Relaxed structures from a DFT study of interstitial Ni in CeO2 (Fm-3m)

They can include metastable forms and reference structures, such as a clean host or a free molecule. Learned potentials proposed many of the starting structures, and made any amorphous part.

A periodic cell (Ce20NiO40, charge +6, atomic moments summing to 1.8 μB), relaxed in r2SCAN with forces of up to 0.14 eV/Å left:
61
Lattice="-2.7188 5.4377 8.1565 8.1565 5.4377 2.7188 -8.1565 5.4377 -2.7188" pbc="T T T"
O -6.899 6.77 -1.372
Ce -2.622 8.095 -0.104
Ce -2.713 3.223 -0.02
Ce -5.508 5.533 0.005
O -1.731 10.005 0.965
O 1.435 4.02 1.304
O -4.101 4.165 1.347
O 1.462 6.762 1.332
O -1.267 7.012 1.333
O -1.276 4.273 1.364
O -6.82 6.815 1.376
O -4.057 6.821 1.353
O -4.135 9.107 1.376
O 1.284 9.477 1.374
O 4.483 4.565 1.711
O 4.299 6.979 1.673
Ce -0.018 2.741 2.713
Ce 2.525 5.338 2.698
Ce -2.651 5.53 2.743
Ni 5.423 5.892 2.73
Ce -5.512 8.124 2.807
Ce 0.103 8.107 2.773
Ce -2.724 10.816 2.916
O 6.463 6.985 3.868
O -1.356 4.081 4.043
O 4.131 6.286 4.005
O -1.338 9.473 3.998
O -1.339 12.209 4.007
O -4.106 12.267 3.997
O 1.296 4.055 4.055
O -4.022 6.819 4.129
O -1.292 6.799 4.067
O 1.432 6.799 4.058
O -9.404 9.5 4.084
O -6.781 9.496 4.075
O -4.081 9.534 4.101
O 1.375 9.525 4.118
Ce 0.014 5.417 5.414
Ce -2.678 8.188 5.39
Ce 2.699 8.185 5.439
Ce -10.701 10.792 5.364
Ce -5.467 10.946 5.362
Ce 0.017 10.874 5.436
Ce -2.674 13.586 5.377
O 1.315 6.791 6.746
O -4.029 9.511 6.743
O -1.341 9.519 6.721
O 4.1 9.532 6.681
O -4.067 12.159 6.745
O -6.842 12.449 6.745
O -1.422 6.797 6.752
O -6.866 9.713 6.752
O -1.313 12.253 6.768
O -4.199 6.48 6.917
O 1.381 9.461 6.862
O 1.367 12.198 6.88
Ce 2.812 10.794 7.967
Ce -0.077 8.092 8.054
Ce -2.639 10.943 8.084
Ce 0.019 13.621 8.149
O 4.247 9.385 9.358

A periodic cell (Ce20NiO40, charge +6), relaxed in r2SCAN with forces of up to 0.33 eV/Å left:
61
Lattice="-2.7188 5.4377 8.1565 8.1565 5.4377 2.7188 -8.1565 5.4377 -2.7188" pbc="T T T"
O -6.948 6.782 -1.369
Ce -2.674 3.184 -0.076
Ce -2.637 8.091 -0.106
Ce -5.469 5.536 0.016
O -1.657 9.965 1.013
O 1.38 4.009 1.227
O -4.087 4.125 1.324
O -1.276 4.257 1.321
O 1.394 6.814 1.255
O -4.044 6.85 1.339
O -1.289 7.006 1.296
O -6.764 6.827 1.415
O -4.155 9.39 1.376
O 1.309 9.499 1.355
O 4.46 4.538 1.653
O 4.097 6.954 2.04
Ce 2.4 5.377 2.542
Ce -0.026 2.753 2.71
Ce -2.665 5.529 2.683
Ce 0.103 8.143 2.743
Ni 5.361 5.81 2.809
Ce -5.479 8.11 2.801
Ce -2.572 10.847 3.056
O -4.07 12.282 3.947
O -1.357 4.098 4.021
O 1.283 4.062 3.995
O -1.269 6.81 4.027
O 1.473 6.833 4.006
O -6.752 9.507 4.016
O 4.074 5.383 4.076
O -4 6.825 4.125
O 6.104 6.969 4.077
O -9.392 9.522 4.06
O -4.042 9.523 4.091
O -1.257 9.464 4.062
O 1.399 9.554 4.118
O -1.252 12.248 4.074
Ce -10.724 10.8 5.337
Ce -5.455 10.949 5.322
Ce 0.033 5.432 5.369
Ce -2.653 8.175 5.392
Ce 2.7 8.24 5.441
Ce -2.659 13.627 5.37
Ce 0.087 10.895 5.494
O -1.414 6.799 6.734
O 1.327 6.807 6.716
O -1.313 9.527 6.718
O -3.998 9.55 6.692
O 4.109 9.551 6.686
O -6.833 9.696 6.704
O -4.082 12.201 6.701
O -6.852 12.431 6.732
O -1.302 12.273 6.752
O 1.41 9.481 6.874
O -4.291 6.602 7.04
O 1.411 12.226 6.953
Ce -0.066 8.092 8.041
Ce 2.873 10.807 8.018
Ce -2.673 10.955 8.016
Ce 0.019 13.661 8.123
O 4.259 9.429 9.366

A periodic cell (Ce20NiO40, charge +4), relaxed in r2SCAN with forces of up to 0.12 eV/Å left:
61
Lattice="-2.7188 5.4377 8.1565 8.1565 5.4377 2.7188 -8.1565 5.4377 -2.7188" pbc="T T T"
O -4.159 4.071 -1.37
O -6.818 6.809 -1.421
O -4.097 6.758 -1.271
Ce -2.656 8.11 -0.157
Ce -5.546 5.396 -0.075
Ce -2.781 2.784 -0.029
O -1.247 6.661 1.233
O -4.172 4.288 1.344
O -6.739 6.752 1.334
O 1.291 9.525 1.333
O -1.414 4.008 1.371
O 1.361 4.094 1.354
O 4.056 4.052 1.417
O 1.435 6.773 1.379
O 4.074 6.785 1.366
O -1.451 9.258 1.429
O -3.865 9.654 1.583
O -3.727 7.263 1.721
Ce 0.116 8.088 2.646
Ce 0.037 2.791 2.684
Ce -2.746 5.38 2.719
Ce 2.721 5.452 2.712
Ni -2.746 8.625 2.717
Ce -2.746 11.303 2.717
Ce -5.611 8.087 2.788
O -1.764 7.264 3.714
O -1.629 9.655 3.854
O -4.043 9.256 4.004
O 1.426 4.056 4.082
O -1.321 4.289 4.091
O 1.244 6.754 4.099
O 6.808 6.803 4.069
O 3.984 6.972 4.056
O -9.489 9.511 4.088
O -6.786 9.524 4.1
O 1.239 9.494 4.07
O -4.143 12.241 4.083
O -1.32 12.409 4.097
O -4.248 6.658 4.203
Ce -0.06 10.889 5.443
Ce 0.055 5.397 5.507
Ce 2.625 8.225 5.467
Ce -5.493 10.903 5.464
Ce -2.711 13.659 5.464
Ce -2.837 8.111 5.594
O -1.393 6.759 6.707
O -1.392 9.49 6.741
O -4.105 12.252 6.709
O 4.076 9.444 6.783
O -4.165 9.544 6.77
O 1.304 9.531 6.8
O -1.41 12.223 6.79
O 1.227 12.208 6.776
O -4.107 6.813 6.886
O 1.326 6.808 6.857
Ce -2.717 5.468 8.129
Ce -2.737 10.863 8.133
Ce -0.027 8.172 8.156
Ce 2.68 10.862 8.18
Ce -0.027 13.566 8.156
O 4.11 9.544 9.544

A periodic cell (Ce20NiO40, charge +4, atomic moments summing to 1.9 μB), relaxed in r2SCAN with forces of up to 0.10 eV/Å left:
61
Lattice="-2.7188 5.4377 8.1565 8.1565 5.4377 2.7188 -8.1565 5.4377 -2.7188" pbc="T T T"
O -4.146 4.089 -1.369
O -6.822 6.813 -1.412
O -4.101 6.781 -1.279
Ce -2.664 8.146 -0.159
Ce -5.525 5.411 -0.065
Ce -2.783 2.768 -0.017
O -1.249 6.765 1.233
O -4.165 4.221 1.344
O -6.74 6.771 1.332
O 1.308 9.534 1.341
O -1.403 4.05 1.367
O 1.355 4.096 1.356
O 4.063 4.078 1.397
O 1.429 6.786 1.383
O 4.074 6.8 1.357
O -1.432 9.398 1.41
O -3.9 9.533 1.555
O -3.766 7.142 1.683
Ce 0.021 2.77 2.688
Ce -2.744 5.336 2.717
Ce 2.714 5.45 2.712
Ce 0.12 8.121 2.658
Ni -2.748 8.414 2.721
Ce -2.748 11.193 2.717
Ce -5.613 8.124 2.776
O -1.724 7.14 3.755
O -1.598 9.529 3.881
O -4.062 9.403 4.027
O 1.405 4.071 4.083
O -1.328 4.221 4.091
O 1.246 6.771 4.103
O 6.786 6.82 4.083
O 3.993 6.899 4.06
O -9.503 9.527 4.085
O -6.803 9.535 4.093
O 1.258 9.509 4.07
O -4.123 12.261 4.07
O -1.329 12.335 4.093
O -4.243 6.773 4.201
Ce -0.051 10.888 5.443
Ce 0.032 5.413 5.499
Ce 2.641 8.206 5.465
Ce -5.483 10.912 5.455
Ce -2.71 13.643 5.45
Ce -2.828 8.146 5.597
O -1.391 6.782 6.717
O -4.105 12.257 6.711
O 1.329 6.813 6.849
O -1.397 9.514 6.757
O 1.311 9.535 6.797
O 4.066 9.491 6.788
O -4.158 9.551 6.785
O -1.409 12.238 6.797
O 1.235 12.223 6.771
O -4.106 6.819 6.882
Ce -2.728 5.472 8.138
Ce -2.736 10.891 8.145
Ce -0.027 8.18 8.156
Ce 2.682 10.892 8.166
Ce -0.027 13.582 8.156
O 4.103 9.55 9.525

A periodic cell (Ce20NiO40, charge +3, atomic moments summing to 0.9 μB), relaxed in r2SCAN:
61
Lattice="-2.7188 5.4377 8.1565 8.1565 5.4377 2.7188 -8.1565 5.4377 -2.7188" pbc="T T T"
O -6.76 6.687 -1.386
Ce -2.685 2.702 -0.039
Ce -5.375 5.344 -0.029
Ce -2.729 8.145 -0.007
O -4.021 4.065 1.318
O 4.032 4.078 1.349
O 1.372 6.748 1.346
O -1.372 6.819 1.32
O 1.368 9.459 1.308
O -1.264 4.193 1.419
O -6.78 6.707 1.383
O -4.111 6.801 1.351
O -4.118 9.5 1.376
O -1.373 9.491 1.355
O 1.227 4.107 1.501
Ce 0.007 2.176 2.71
Ni 0.007 4.652 2.709
Ce -2.818 5.508 2.683
Ce 2.837 5.511 2.73
Ce -5.454 8.139 2.734
Ce 0.01 8.149 2.706
Ce -2.765 10.781 2.724
O -1.214 4.096 3.916
O 1.282 4.192 3.994
O 6.798 6.707 4.032
O -9.537 9.501 3.987
O -6.795 9.502 4.043
O -1.349 6.739 4.063
O -4.108 6.808 4.053
O 1.394 6.819 4.089
O 4.13 6.8 4.064
O -4.085 9.48 4.083
O -1.35 9.451 4.104
O 1.39 9.491 4.06
O -1.38 12.116 4.082
O -4.076 12.211 4.053
Ce -2.703 8.128 5.438
Ce 2.749 8.143 5.418
Ce -5.428 10.855 5.424
Ce -2.745 13.559 5.406
Ce 0.028 5.503 5.534
Ce 0.025 10.776 5.49
O -4.069 12.239 6.742
O -4.052 6.771 6.772
O -1.338 6.797 6.811
O 1.368 6.803 6.828
O -6.773 9.481 6.767
O -4.061 9.504 6.806
O 1.397 9.476 6.8
O 4.141 9.517 6.783
O -6.781 12.211 6.796
O -1.365 12.234 6.756
O 1.354 12.206 6.799
O -1.322 9.5 6.863
Ce -2.727 10.943 8.036
Ce 2.729 10.86 8.146
Ce 0 13.564 8.13
Ce -2.726 16.216 8.08
Ce 0.042 8.123 8.162
O 4.06 9.476 9.488
O 1.408 12.245 9.515

A periodic cell (Ce20NiO40, charge +2, atomic moments summing to 1.9 μB), relaxed in r2SCAN with forces of up to 0.18 eV/Å left:
61
Lattice="-2.7188 5.4377 8.1565 8.1565 5.4377 2.7188 -8.1565 5.4377 -2.7188" pbc="T T T"
O -6.787 6.775 -1.378
O -4.179 4.128 -1.233
Ce -5.433 5.678 0.001
Ce -2.7 8.174 -0.017
Ce -2.587 2.683 0.053
O -4.103 3.915 1.344
O 1.277 6.703 1.254
O -1.357 9.52 1.331
O 1.379 4.014 1.364
O -1.35 4.084 1.391
O -4.074 6.774 1.379
O -1.419 6.79 1.365
O -6.799 6.893 1.388
O 1.39 9.351 1.376
O -4.085 9.454 1.351
O 3.889 7.008 1.567
Ce -0.005 2.74 2.735
Ce -2.711 5.415 2.727
Ce 2.725 5.368 2.715
Ce -0.118 8.121 2.668
Ni 2.72 8.449 2.727
Ce -2.711 10.864 2.725
Ce -5.411 8.179 2.755
O 1.586 7.033 3.856
O 1.472 9.579 3.955
O -1.365 4.058 4.096
O 1.349 4.178 4.114
O -4.041 6.784 4.084
O -1.312 6.754 4.077
O 6.873 6.791 4.075
O -9.509 9.517 4.065
O -6.796 9.493 4.112
O -4.079 9.507 4.099
O -1.341 9.486 4.077
O -1.348 12.21 4.056
O 4.178 6.707 4.18
O -4.092 12.209 4.156
Ce -2.712 8.145 5.438
Ce 0.028 10.854 5.398
Ce -2.713 13.561 5.437
Ce -0.021 5.418 5.453
Ce -5.446 10.85 5.478
Ce 2.764 8.115 5.561
O -1.334 12.208 6.719
O -4.112 6.755 6.796
O -1.382 6.783 6.791
O 1.346 6.756 6.751
O -4.083 9.485 6.799
O -1.345 9.508 6.775
O 1.371 9.492 6.768
O 4.084 9.518 6.811
O -4.073 12.209 6.82
O 1.389 12.193 6.845
O -6.782 12.321 6.765
Ce -0.029 13.551 8.043
Ce -0.016 8.177 8.12
Ce 2.752 10.857 8.142
Ce -2.714 16.293 8.15
Ce -2.714 10.861 8.151
O 4.096 9.497 9.501
O 1.384 9.604 9.478

A periodic cell (Ce20NiO40), relaxed in r2SCAN with forces of up to 0.11 eV/Å left:
61
Lattice="-2.7188 5.4377 8.1565 8.1565 5.4377 2.7188 -8.1565 5.4377 -2.7188" pbc="T T T"
O -4.165 4.096 -1.347
O -6.818 6.817 -1.344
O -4.106 6.825 -1.333
Ce -0.01 0.037 0.011
Ce -2.743 2.75 -0.004
Ce -0.02 5.438 0.029
Ce -5.494 5.452 0.027
Ce -2.753 8.168 -0.014
O -1.415 6.827 1.316
O -1.392 9.534 1.319
O -4.092 4.106 1.364
O -1.377 4.104 1.401
O 1.33 4.082 1.382
O 4.05 4.103 1.378
O -6.869 6.834 1.373
O -4.135 6.814 1.366
O 1.321 6.803 1.404
O -4.108 9.502 1.366
O 1.308 9.538 1.374
Ce -2.73 10.879 2.569
Ce -0.021 2.747 2.73
Ce -2.75 5.477 2.702
Ce 2.685 5.462 2.715
Ce -5.474 8.169 2.721
Ce -0.026 8.177 2.735
O 4.062 6.801 4.02
O -4.166 12.34 4.014
O -1.359 4.081 4.08
O 1.342 4.102 4.081
O -1.385 6.777 4.07
O 1.339 6.814 4.101
O 6.8 6.831 4.099
O -4.105 6.901 4.071
O -6.816 9.512 4.068
O -1.32 9.463 4.055
O 1.363 9.544 4.094
O -9.536 9.59 4.09
O -3.993 9.69 4.198
O -1.516 12.136 4.197
Ni -3.022 11.187 5.18
Ce -0.018 5.477 5.426
Ce 2.702 8.178 5.449
Ce -2.733 8.161 5.458
Ce -5.627 10.876 5.458
Ce -0.008 10.873 5.47
Ce -2.732 13.778 5.454
O -4.011 12.148 6.675
O -4.106 6.78 6.807
O -1.393 6.831 6.807
O 1.279 6.805 6.815
O -1.381 9.537 6.817
O 1.341 9.527 6.824
O 4.069 9.63 6.805
O 1.361 12.246 6.792
O -4.143 9.472 6.869
O -1.333 12.286 6.871
Ce -0.037 8.19 8.166
Ce 2.682 10.919 8.163
Ce -0.053 13.585 8.166
O 4.041 9.52 9.526
O 1.322 12.252 9.491

A periodic cell (Ce20NiO40), relaxed in r2SCAN with forces of up to 0.22 eV/Å left:
61
Lattice="-2.7188 5.4377 8.1565 8.1565 5.4377 2.7188 -8.1565 5.4377 -2.7188" pbc="T T T"
O -6.781 6.797 -1.383
Ce -2.708 2.706 -0.023
Ce -5.442 5.409 -0.043
Ce -2.725 8.145 -0.021
O -1.406 3.986 1.285
O -4.139 4.073 1.343
O -6.8 6.748 1.34
O -4.095 6.808 1.318
O 1.404 6.83 1.323
O -1.368 9.441 1.328
O -4.065 9.511 1.326
O 1.353 9.538 1.323
O 1.268 4.143 1.415
O -1.272 6.661 1.417
Ni -0.391 5.242 2.507
Ce 0.006 2.577 2.692
Ce -2.924 5.446 2.716
Ce 2.732 5.431 2.711
Ce -5.468 8.181 2.697
Ce 0.005 8.182 2.717
Ce -2.747 10.845 2.697
O -1.277 4.159 3.951
O -9.55 9.495 4.024
O -4.101 9.508 4.035
O 1.393 4.046 4.101
O 6.798 6.704 4.057
O -4.161 6.792 4.064
O -1.4 6.845 4.109
O 1.355 6.775 4.068
O 4.075 6.793 4.068
O -6.816 9.517 4.089
O 1.346 9.5 4.066
O -1.37 9.553 4.055
O -4.087 12.221 4.066
O -1.38 12.248 4.054
Ce -2.719 8.129 5.397
Ce 2.695 8.124 5.42
Ce -5.447 10.867 5.413
Ce 0.001 10.86 5.418
Ce -2.729 13.591 5.405
Ce -0.012 5.445 5.46
O -4.076 9.516 6.718
O -1.372 12.221 6.741
O -4.076 6.774 6.773
O -1.363 6.779 6.813
O 1.347 6.801 6.792
O -6.801 9.506 6.784
O -1.338 9.491 6.777
O 1.356 9.512 6.781
O 4.06 9.489 6.797
O -6.801 12.221 6.775
O -4.083 12.245 6.778
O 1.325 12.226 6.781
Ce -2.701 10.86 8.001
Ce -0.007 8.149 8.139
Ce -0.013 13.576 8.146
Ce 2.684 10.867 8.16
O 1.323 9.487 9.499
O 4.048 9.504 9.498
O 1.374 12.217 9.501
Ce 5.419 10.851 10.832

A periodic cell (Ce20NiO40, charge +2, atomic moments summing to 1.9 μB), relaxed in r2SCAN:
61
Lattice="-2.7188 5.4377 8.1565 8.1565 5.4377 2.7188 -8.1565 5.4377 -2.7188" pbc="T T T"
O -4.122 4.087 -1.372
O -6.82 6.815 -1.394
O -4.105 6.781 -1.313
Ce -2.688 8.151 -0.126
Ce -2.764 2.767 -0.015
Ce -5.487 5.444 -0.03
Ce -0.02 5.455 0.001
O -4.143 4.207 1.339
O -1.282 6.728 1.265
O -6.776 6.782 1.335
O -1.395 4.037 1.373
O 1.353 4.097 1.365
O 4.057 4.071 1.366
O 1.412 6.804 1.375
O 4.076 6.8 1.361
O -1.407 9.376 1.39
O 1.342 9.547 1.357
O -3.989 9.612 1.458
O -3.884 7.059 1.572
Ce 0.013 2.771 2.697
Ce -2.747 5.397 2.718
Ce 2.73 5.44 2.732
Ce 8.135 5.445 2.718
Ce 0.094 8.141 2.678
Ni -2.747 8.466 2.719
Ce -2.746 11.142 2.718
Ce -5.587 8.141 2.758
O -1.609 7.058 3.866
O -4.085 9.375 4.046
O -1.503 9.612 3.978
O 1.363 4.079 4.083
O -1.35 4.207 4.096
O 1.284 6.781 4.101
O 6.788 6.8 4.081
O 4.019 6.923 4.07
O -9.527 9.525 4.089
O -6.835 9.547 4.078
O 1.301 9.516 4.071
O -4.124 12.237 4.072
O -1.355 12.361 4.085
O -4.211 6.727 4.171
Ce -5.471 10.883 5.435
Ce -0.066 10.878 5.422
Ce -0.006 5.444 5.466
Ce 2.651 8.207 5.458
Ce -2.729 13.642 5.45
Ce -2.806 8.151 5.562
O -1.388 6.781 6.747
O -4.111 12.259 6.726
O 1.326 6.814 6.829
O -1.393 9.508 6.788
O 1.311 9.534 6.788
O 4.059 9.474 6.782
O -4.137 9.554 6.8
O -1.412 12.237 6.793
O 1.251 12.242 6.78
O -4.1 6.821 6.867
Ce -0.028 8.174 8.155
Ce 2.684 10.893 8.153
Ce -0.028 13.59 8.155
O 4.083 9.554 9.51

A periodic cell (Ce20NiO40, charge +3, atomic moments summing to 1 μB), relaxed in r2SCAN with forces of up to 0.29 eV/Å left:
61
Lattice="-2.7188 5.4377 8.1565 8.1565 5.4377 2.7188 -8.1565 5.4377 -2.7188" pbc="T T T"
O -4.129 4.084 -1.373
O -6.822 6.809 -1.412
O -4.096 6.776 -1.276
Ce -2.643 8.155 -0.156
Ce -5.517 5.425 -0.055
Ce -2.779 2.767 -0.01
O -1.247 6.726 1.228
O -4.163 4.232 1.341
O -6.734 6.779 1.346
O -1.358 9.386 1.331
O 1.351 9.542 1.347
O -1.399 4.031 1.388
O 1.356 4.094 1.355
O 4.053 4.071 1.404
O 1.425 6.787 1.375
O 4.062 6.794 1.365
O -3.885 9.56 1.57
O -3.756 7.166 1.693
Ce 0.106 8.138 2.638
Ce 0.034 2.77 2.697
Ce -2.745 5.35 2.718
Ce 2.713 5.448 2.715
Ni -2.746 8.452 2.72
Ce -2.747 11.182 2.718
Ce -5.596 8.139 2.797
O -1.734 7.163 3.745
O -1.609 9.557 3.864
O 1.411 4.081 4.088
O -1.331 4.231 4.096
O 1.241 6.777 4.09
O 6.787 6.82 4.089
O 3.987 6.908 4.064
O -4.134 9.385 4.105
O -9.52 9.521 4.088
O -6.845 9.54 4.089
O 1.253 9.518 4.066
O -4.123 12.257 4.065
O -1.323 12.344 4.093
O -4.245 6.724 4.207
Ce -5.467 10.887 5.447
Ce -0.047 10.886 5.44
Ce -2.715 13.642 5.446
Ce 0.023 5.425 5.491
Ce 2.628 8.206 5.459
Ce -2.851 8.152 5.588
O -1.397 6.777 6.712
O -1.39 9.508 6.749
O -4.094 12.256 6.706
O 1.327 6.808 6.847
O 1.308 9.533 6.798
O 4.063 9.47 6.766
O -4.149 9.552 6.827
O -1.399 12.23 6.788
O 1.238 12.227 6.78
O -4.117 6.82 6.887
Ce -2.733 10.881 8.139
Ce -0.025 8.171 8.155
Ce 2.676 10.881 8.173
Ce -0.029 13.584 8.157
O 4.095 9.552 9.482
Ce 5.41 10.884 10.862

A periodic cell (Ce20NiO40, charge +5, atomic moments summing to 1 μB), relaxed in r2SCAN with forces of up to 0.20 eV/Å left:
61
Lattice="-2.7188 5.4377 8.1565 8.1565 5.4377 2.7188 -8.1565 5.4377 -2.7188" pbc="T T T"
O -6.93 6.797 -1.371
Ce -2.652 3.111 -0.089
Ce -2.648 8.083 -0.097
Ce -5.469 5.518 0.01
O -1.654 9.903 1.031
O 1.383 4.024 1.234
O -4.083 4.066 1.32
O -1.28 4.24 1.315
O -4.049 6.812 1.314
O 1.385 6.826 1.26
O -1.294 6.978 1.303
O -6.771 6.824 1.407
O -4.174 9.36 1.399
O 1.296 9.519 1.359
O 4.425 4.464 1.64
O 4.142 6.903 1.954
Ce 2.418 5.392 2.548
Ce -0.029 2.752 2.702
Ce -2.676 5.513 2.677
Ce 0.085 8.149 2.742
Ni 5.372 5.728 2.802
Ce -5.493 8.117 2.793
Ce -2.573 10.849 3.037
O -1.368 4.094 4.02
O 1.268 4.076 3.995
O -1.286 6.801 4.03
O 1.456 6.855 4.004
O 6.218 6.925 4.043
O -6.763 9.527 4.022
O -4.051 12.302 3.959
O -4.017 6.831 4.066
O -9.407 9.543 4.061
O -4.044 9.526 4.112
O -1.263 9.468 4.066
O 1.395 9.563 4.12
O -1.257 12.249 4.085
O 3.951 5.367 4.198
Ce -5.444 10.948 5.331
Ce 0.031 5.446 5.373
Ce -2.68 8.147 5.416
Ce -2.668 13.643 5.38
Ce 2.692 8.253 5.463
Ce 0.08 10.898 5.497
O -1.349 6.813 6.747
O 1.355 6.82 6.722
O -1.32 9.536 6.727
O -4.009 9.584 6.708
O 4.098 9.57 6.702
O -6.824 9.673 6.709
O -4.077 12.227 6.705
O -6.848 12.398 6.727
O -1.31 12.282 6.758
O -4.127 6.714 6.874
O 1.404 9.506 6.882
O 1.397 12.246 6.955
Ce -2.589 5.413 8.046
Ce 2.872 10.859 8.047
Ce -2.678 10.956 8.027
Ce -0.046 8.114 8.054
Ce 0.004 13.678 8.131
O 4.246 9.469 9.374

A periodic cell (Ce20NiO40, charge +5, atomic moments summing to 2.8 μB), relaxed in r2SCAN with forces of up to 0.50 eV/Å left:
61
Lattice="-2.7188 5.4377 8.1565 8.1565 5.4377 2.7188 -8.1565 5.4377 -2.7188" pbc="T T T"
O -6.909 6.813 -1.358
Ce -2.668 3.077 -0.084
Ce -2.633 8.075 -0.114
Ce -5.457 5.519 0.014
O 1.36 4.056 1.234
O 1.322 6.852 1.249
O -1.563 9.798 1.153
O -4.086 4.056 1.326
O -1.301 4.242 1.299
O -4.06 6.832 1.337
O -1.32 6.94 1.294
O -6.772 6.835 1.418
O -4.127 9.355 1.383
O 1.334 9.531 1.371
O 4.309 4.353 1.574
O 4.058 6.945 1.833
Ce 2.409 5.456 2.499
Ce -0.034 2.77 2.696
Ce -2.682 5.509 2.678
Ce 0.038 8.189 2.714
Ni 5.387 5.73 2.794
Ce -5.503 8.097 2.802
Ce -2.525 10.9 3.04
O -4.046 12.306 3.928
O -1.354 4.113 4.022
O 1.328 4.101 3.983
O -1.294 6.824 4.029
O 1.462 6.875 3.988
O -6.757 9.518 4.014
O -4.021 9.527 4.049
O 4.032 5.321 4.117
O -4.035 6.824 4.101
O 6.311 6.966 4.123
O -1.266 9.495 4.096
O -9.415 9.553 4.065
O 1.384 9.578 4.116
O -1.244 12.272 4.125
Ce -5.443 10.938 5.313
Ce 0.039 5.452 5.37
Ce -2.677 8.15 5.415
Ce -10.74 10.843 5.362
Ce -2.662 13.656 5.391
Ce 2.683 8.261 5.456
Ce 0.072 10.901 5.511
O 1.352 6.823 6.718
O -4.028 9.549 6.684
O -1.324 9.525 6.745
O 4.092 9.574 6.724
O -6.802 9.682 6.711
O -4.071 12.216 6.674
O -6.831 12.363 6.725
O -1.359 6.812 6.755
O -1.313 12.284 6.772
O -4.169 6.667 6.925
O 1.397 9.506 6.862
O 1.394 12.241 6.95
Ce -2.701 10.943 8.013
Ce -0.024 8.129 8.088
Ce 2.835 10.839 8.069
Ce 0.016 13.677 8.156
O 4.215 9.453 9.412

A periodic cell (Ce20NiO40, charge +2, atomic moments summing to 2 μB), relaxed in r2SCAN with forces of up to 0.24 eV/Å left:
61
Lattice="-2.7188 5.4377 8.1565 8.1565 5.4377 2.7188 -8.1565 5.4377 -2.7188" pbc="T T T"
O -4.082 4.077 -1.346
O -6.777 6.755 -1.318
Ce -2.719 2.685 -0.003
Ce -5.411 5.418 -0.023
Ce -0.026 5.418 0.016
Ce -2.72 8.145 -0.003
O -4.067 4.06 1.342
O -1.356 4.077 1.34
O 1.339 6.755 1.312
O -1.35 9.505 1.335
O 1.361 9.494 1.324
O 1.357 4.057 1.389
O 4.069 4.068 1.378
O -4.121 6.751 1.359
O -1.39 6.783 1.35
O 4.056 6.77 1.436
O -4.091 9.483 1.359
O -7.008 7.018 1.573
Ce -0.034 2.679 2.595
Ce -2.712 5.413 2.709
Ce -0.02 8.177 2.679
Ni -8.157 8.442 2.716
Ce -2.723 10.861 2.703
Ce 2.703 5.411 2.761
Ce -5.313 8.124 2.766
O -9.402 9.566 3.949
O 6.82 6.77 3.996
O 1.369 6.886 4.043
O 1.378 9.609 4.04
O -1.456 12.15 3.968
O -1.335 3.918 4.09
O -4.009 6.788 4.068
O -1.355 6.779 4.057
O 4.077 6.774 4.098
O -6.821 9.356 4.061
O -4.072 9.519 4.107
O -1.345 9.458 4.081
O -4.147 12.225 4.083
O 1.247 4.13 4.203
Ce 0 5.679 5.434
Ce 2.729 8.173 5.417
Ce -5.445 10.85 5.441
Ce 0 10.806 5.436
Ce -2.843 13.56 5.385
Ce -2.728 8.174 5.452
O -1.151 12.455 6.579
O -4.075 6.774 6.772
O 1.355 6.78 6.813
O -1.368 6.885 6.826
O -4.089 9.497 6.808
O 1.347 9.458 6.788
O 4.073 9.519 6.764
O -1.378 9.608 6.83
O -6.767 12.221 6.799
O -4.037 12.189 6.793
O 1.456 12.15 6.901
Ce -2.703 5.41 8.108
Ce 0.02 8.179 8.19
Ce 2.722 10.862 8.167
Ce 0.034 13.553 8.274
O 4.091 9.482 9.51

A periodic cell (Ce20NiO40, charge +2, atomic moments summing to 1.9 μB), relaxed in r2SCAN with forces of up to 0.29 eV/Å left:
61
Lattice="-2.7188 5.4377 8.1565 8.1565 5.4377 2.7188 -8.1565 5.4377 -2.7188" pbc="T T T"
O -6.788 6.787 -1.416
O -4.075 6.794 -1.355
Ce -2.722 2.712 -0.011
Ce -5.424 5.42 -0.003
Ce -2.724 8.145 0.001
O -4.058 4.059 1.347
O 1.378 4.088 1.344
O -6.689 6.699 1.305
O -1.349 4.065 1.365
O 4.063 4.084 1.368
O -4.004 6.768 1.373
O -1.335 6.777 1.353
O 1.357 6.784 1.388
O -4.08 9.514 1.365
O -1.38 9.5 1.352
O 1.341 9.511 1.396
Ce 0.045 2.685 2.556
Ni -8.157 8.317 2.622
Ce -2.686 5.421 2.718
Ce 2.72 5.42 2.72
Ce -5.312 8.098 2.697
Ce -0.015 8.16 2.708
Ce -2.734 10.857 2.697
O -6.999 9.426 3.934
O 1.296 3.896 4.107
O -4.077 6.775 4.087
O 1.369 6.752 4.078
O 4.083 6.775 4.065
O 6.785 6.768 4.099
O -1.381 6.851 4.068
O 1.361 9.443 4.095
O -9.603 9.533 4.127
O -4.133 9.511 4.084
O -1.396 9.582 4.061
O -4.025 12.212 4.07
O -1.27 4.08 4.222
O -1.136 12.416 4.223
Ce 2.752 8.148 5.415
Ce 0.03 10.775 5.432
Ce -5.448 10.872 5.445
Ce -0.029 5.628 5.457
Ce -2.747 8.187 5.456
Ce -2.848 13.613 5.47
O 1.295 12.279 6.691
O -4.094 6.809 6.801
O 1.393 6.798 6.813
O -1.37 6.851 6.786
O -6.786 9.512 6.756
O -4.082 9.534 6.799
O -1.355 9.536 6.797
O 1.392 9.514 6.809
O 4.098 9.515 6.778
O -4.11 12.227 6.786
O -1.361 12.306 6.81
Ce -2.713 10.895 8.148
Ce -2.734 16.296 8.144
Ce 0.023 8.172 8.165
Ce 2.705 10.887 8.154
Ce -0.045 13.591 8.261
O 4.015 9.526 9.504
O 1.344 12.219 9.507
